La5Sn3 (space group #140) by PBE => site magnetic moment (max.) 0.09 Bohr magnetons, volume magnetization μ_0M 0.05 T, abs((N_↑ − N_↓)/(N_↑ + N_↓)) at E_F 24 %, energy of the lowest non-ferromagnetic order relative to the ferromagnetic state 3 meV per magnetic atom
NaFe4ScO8 (space group #160) by r²SCAN => site magnetic moment (max.) 3.81 Bohr magnetons, volume magnetization μ_0M 0.00 T, energy of the lowest non-ferromagnetic order relative to the ferromagnetic state -155 meV per magnetic atom
LiMnO2 (space group #11) by r²SCAN+U+rVV10 => site magnetic moment (max.) 3.29 Bohr magnetons, volume magnetization μ_0M 0.00 T, energy of the lowest non-ferromagnetic order relative to the ferromagnetic state -79 meV per magnetic atom; vs experiment: LiMnO2 (Pmmn): ordered moment 3.69 μB (for Mn, 11 K, neutron powder diffraction)
CsCe3Br10 (space group #225) by r²SCAN+U (remark: the magnetic order is undecided) => site magnetic moment (max.) 1.00 Bohr magnetons, volume magnetization μ_0M 0.03 T, energy of the lowest non-ferromagnetic order relative to the ferromagnetic state 0.0 meV per magnetic atom
CsFePdF6 (space group #216) by r²SCAN+U => site magnetic moment (max.) 4.04 Bohr magnetons, volume magnetization μ_0M 0.24 T, energy of the lowest non-ferromagnetic order relative to the ferromagnetic state 63 meV per magnetic atom
Na3Mo2Cl9 (space group R32) by PBE => site magnetic moment (max.) 1.37 Bohr magnetons, volume magnetization μ_0M 0.00 T, energy of the lowest non-ferromagnetic order relative to the ferromagnetic state -130 meV per magnetic atom
Mn3Co3B2C (space group P-62m) by r²SCAN => site magnetic moment (max.) 3.07 Bohr magnetons, volume magnetization μ_0M 1.79 T, abs((N_↑ − N_↓)/(N_↑ + N_↓)) at E_F 31 %, energy of the lowest non-ferromagnetic order relative to the ferromagnetic state 147 meV per magnetic atom
TaMn2B (space group #225) by r²SCAN => site magnetic moment (max.) 1.21 Bohr magnetons, volume magnetization μ_0M 0.52 T, abs((N_↑ − N_↓)/(N_↑ + N_↓)) at E_F 100 %, energy of the lowest non-ferromagnetic order relative to the ferromagnetic state 18.4 meV per magnetic atom
FeBrF2 (space group #71) by r²SCAN+U => site magnetic moment (max.) 3.96 Bohr magnetons, volume magnetization μ_0M 0.00 T, energy of the lowest non-ferromagnetic order relative to the ferromagnetic state -66 meV per magnetic atom
EuOBr (space group #129) by r²SCAN+rVV10 (remark: the magnetic order is undecided) => site magnetic moment (max.) 5.99 Bohr magnetons, volume magnetization μ_0M 1.14 T, abs((N_↑ − N_↓)/(N_↑ + N_↓)) at E_F 100 %, energy of the lowest non-ferromagnetic order relative to the ferromagnetic state 1 meV per magnetic atom
ThMn12B6 (space group #12) by r²SCAN (remark: the magnetic order is undecided) => site magnetic moment (max.) 2.88 Bohr magnetons, volume magnetization μ_0M 0.00 T, abs((N_↑ − N_↓)/(N_↑ + N_↓)) at E_F 0.0 %, energy of the lowest non-ferromagnetic order relative to the ferromagnetic state -114 meV per magnetic atom
Na4Ni5O10 (space group #12) by r²SCAN+U (remark: the magnetic order is undecided) => site magnetic moment (max.) 1.65 Bohr magnetons, volume magnetization μ_0M 0.00 T, energy of the lowest non-ferromagnetic order relative to the ferromagnetic state -1 meV per magnetic atom
GdYAl2O6 (space group #11) by r²SCAN => site magnetic moment (max.) 6.86 Bohr magnetons, volume magnetization μ_0M 0.00 T, energy of the lowest non-ferromagnetic order relative to the ferromagnetic state -1 meV per magnetic atom
NaCr5Se8 (space group C2/m) by r²SCAN => site magnetic moment (max.) 3.01 Bohr magnetons, volume magnetization μ_0M 0.59 T, energy of the lowest non-ferromagnetic order relative to the ferromagnetic state 15 meV per magnetic atom
La2CoMnO6 (space group P21/c) by PBE => site magnetic moment (max.) 2.55 Bohr magnetons, volume magnetization μ_0M 0.59 T, abs((N_↑ − N_↓)/(N_↑ + N_↓)) at E_F 100 %, energy of the lowest non-ferromagnetic order relative to the ferromagnetic state 3 meV per magnetic atom; vs experiment: saturation moment per atom 0.568 μB (powder, 5 K, vibrating-sample magnetometry at 5 T)
Bi2Mn4Se7 (space group R3m) by r²SCAN+rVV10 => site magnetic moment (max.) 4.37 Bohr magnetons, volume magnetization μ_0M 0.00 T, energy of the lowest non-ferromagnetic order relative to the ferromagnetic state -117 meV per magnetic atom
Mn4CoCuGa2 (space group Pmn21) by r²SCAN => site magnetic moment (max.) 3.67 Bohr magnetons, volume magnetization μ_0M 0.00 T, abs((N_↑ − N_↓)/(N_↑ + N_↓)) at E_F 0.0 %, energy of the lowest non-ferromagnetic order relative to the ferromagnetic state -75 meV per magnetic atom
USbS (space group #129) by PBEsol => site magnetic moment (max.) 2.08 Bohr magnetons, volume magnetization μ_0M 0.45 T, abs((N_↑ − N_↓)/(N_↑ + N_↓)) at E_F 86 %, energy of the lowest non-ferromagnetic order relative to the ferromagnetic state 6 meV per magnetic atom
LiMoN2 (space group #160) by r²SCAN => site magnetic moment (max.) 0.12 Bohr magnetons, volume magnetization μ_0M 0.09 T, abs((N_↑ − N_↓)/(N_↑ + N_↓)) at E_F 32 %, energy of the lowest non-ferromagnetic order relative to the ferromagnetic state 2 meV per magnetic atom
RbCuCoF7 (space group #74) by r²SCAN+U => site magnetic moment (max.) 2.98 Bohr magnetons, volume magnetization μ_0M 0.16 T, energy of the lowest non-ferromagnetic order relative to the ferromagnetic state -120 meV per magnetic atom
LiTiVO4 (space group C2/m) by r²SCAN+U => site magnetic moment (max.) 1.46 Bohr magnetons, volume magnetization μ_0M 0.00 T, energy of the lowest non-ferromagnetic order relative to the ferromagnetic state -21 meV per magnetic atom
Fe2O3 (space group #12) by r²SCAN+U => site magnetic moment (max.) 3.95 Bohr magnetons, volume magnetization μ_0M 0.00 T, energy of the lowest non-ferromagnetic order relative to the ferromagnetic state -103 meV per magnetic atom; vs experiment: Fe2O3 (maghemite (γ)): saturation magnetisation 0.528 T; Fe2O3 (α, corundum, R-3c): ordered moment 5 μB (for Fe, approximate, neutron diffraction)
quadruple perovskite BiMn7O12 (space group #8) by r²SCAN+U => site magnetic moment (max.) 3.47 Bohr magnetons, volume magnetization μ_0M 1.55 T, abs((N_↑ − N_↓)/(N_↑ + N_↓)) at E_F 100 %, energy of the lowest non-ferromagnetic order relative to the ferromagnetic state 19 meV per magnetic atom
Sr2MnFeO6 (space group #225) by r²SCAN => site magnetic moment (max.) 3.12 Bohr magnetons, volume magnetization μ_0M 0.73 T, abs((N_↑ − N_↓)/(N_↑ + N_↓)) at E_F 88 %, energy of the lowest non-ferromagnetic order relative to the ferromagnetic state 8 meV per magnetic atom
CsAgCrF6 (space group #74) by r²SCAN+rVV10 => site magnetic moment (max.) 2.09 Bohr magnetons, volume magnetization μ_0M 0.16 T, abs((N_↑ − N_↓)/(N_↑ + N_↓)) at E_F 100 %, energy of the lowest non-ferromagnetic order relative to the ferromagnetic state 23 meV per magnetic atom
Cs4CuO3 (space group #71) by r²SCAN+rVV10 => site magnetic moment (max.) 0.59 Bohr magnetons, volume magnetization μ_0M 0.00 T, energy of the lowest non-ferromagnetic order relative to the ferromagnetic state -10 meV per magnetic atom
Y2Mn3IrSi4 (space group C2/m) by PBE => site magnetic moment (max.) 2.00 Bohr magnetons, volume magnetization μ_0M 0.00 T, abs((N_↑ − N_↓)/(N_↑ + N_↓)) at E_F 0.0 %, energy of the lowest non-ferromagnetic order relative to the ferromagnetic state -11 meV per magnetic atom
Lu2Tl (space group P63/mmc) by r²SCAN (remark: the magnetic order is undecided) => site magnetic moment (max.) 0.24 Bohr magnetons, volume magnetization μ_0M 0.10 T, abs((N_↑ − N_↓)/(N_↑ + N_↓)) at E_F 58 %, energy of the lowest non-ferromagnetic order relative to the ferromagnetic state 2 meV per magnetic atom
Sc3Ge (space group #221) by PBE => site magnetic moment (max.) 0.46 Bohr magnetons, volume magnetization μ_0M 0.27 T, abs((N_↑ − N_↓)/(N_↑ + N_↓)) at E_F 26 %, energy of the lowest non-ferromagnetic order relative to the ferromagnetic state 16 meV per magnetic atom
Ca2FeZrO6 (space group P21/c) by r²SCAN+U => site magnetic moment (max.) 3.39 Bohr magnetons, volume magnetization μ_0M 0.00 T, abs((N_↑ − N_↓)/(N_↑ + N_↓)) at E_F 0.0 %, energy of the lowest non-ferromagnetic order relative to the ferromagnetic state -5.6 meV per magnetic atom
Li2Mn3Sb2O12 (space group #148) by r²SCAN (remark: the magnetic order is undecided) => site magnetic moment (max.) 2.67 Bohr magnetons, volume magnetization μ_0M 0.48 T, energy of the lowest non-ferromagnetic order relative to the ferromagnetic state 0.0 meV per magnetic atom
Cr2AsO6 (space group #149) by r²SCAN (remark: the magnetic order is undecided) => site magnetic moment (max.) 2.39 Bohr magnetons, volume magnetization μ_0M 0.69 T, abs((N_↑ − N_↓)/(N_↑ + N_↓)) at E_F 100 %, energy of the lowest non-ferromagnetic order relative to the ferromagnetic state 1.8 meV per magnetic atom